r²SCAN+rVV10 gives B2 nickel monoaluminide (No. 221) a density of states within about 0.2 eV of the Fermi energy of 0.399 states/eV per atom, a polycrystalline shear modulus in the Voigt-Reuss-Hill approximation of 85.57 GPa, a VRH-averaged elastic modulus E of 221.3 GPa, a stiffness matrix element C11 of 234.1 GPa, a stiffness matrix element C12 of 150.4 GPa and a stiffness matrix element C44 of 137.6 GPa. Experiment gives it a shear modulus of 71.5 GPa (B2, 298 K), a Young's modulus of 193 GPa (polycrystal, 295 K), a C11 of 199 GPa, a C12 of 143 GPa (B2, single crystal, 298 K) and a C44 of 112 GPa (B2, single crystal, 298 K).